VTe3 (Cmcm, no. 63), at 1 GPa
functional: TPSS
DOS near EF (about ±0.2 eV): 0.495 states/eV per atom

tetragonal caesium superoxide (I4/mmm, no. 139), -1.2% biaxial strain in the (001) plane
functional: DFT-PBEsol
lowest optical phonon frequency at Γ (imaginary shown as negative): 142.0 cm-1

platinum ditelluride (P2_1/c, no. 14)
functional: r2SCAN+rVV10
mean atomic volume: 24.9 Å^3/atom
experiment: PtTe2 (P-3m1): volume 24.43 Å³/atom (diffraction)

alpha-tin(II) oxide (P4/nmm, no. 129), +2.4% shear strain between [001] and [110]
functional: r2SCAN+D3(BJ)
elastic strain energy: 0.965 meV atom⁻¹
shear stress: 0.748 GPa

Ag2BeGeS4 (I-42m, no. 121), on the lattice of BeAg2SnS4
functional: MS2
theoretical minimum vertical band gap: 0.943 eV

Fe6Cu3PdMn2 (P4/mmm)
functional: PET-OMat-S (machine-learned potential)
lowest optical phonon frequency at Γ (imaginary shown as negative): 54.58 cm-1

ZrIrCuAl (P-43m)
functional: SCAN
theoretical band gap: 0.00 eV

Ag2SrF8 (I422, no. 97)
functional: hybrid DFT (HSE06)
n at 589 nm: 1.618
k (589 nm): 0.000
n at 193 nm: 1.675
k (193 nm): 2.124

Rh2NpGe2 (I4/mmm, no. 139), +3% uniaxial strain along [001]
functional: DFT-PBEsol
theoretical band gap: 0.00 eV

ReSnF6 (R-3, no. 148)
functional: DFT (LDA)
maximum local spin moment: 2.426 μB

FeRbCl3 (Pm-3m, no. 221), -0.75% uniaxial strain along [001]
functional: SCAN+rVV10
maximum local spin moment: 3.490 μB
experiment: unstrained FeRbCl3 (P63/mmc): ordered moment 2 μB (for Fe, 1.6 K, neutron powder diffraction)

AlInTe2 (Cm, no. 8), +1.5% uniaxial strain along [100]
functional: DFT-PBEsol
mean atomic volume: 29.7 Å^3/atom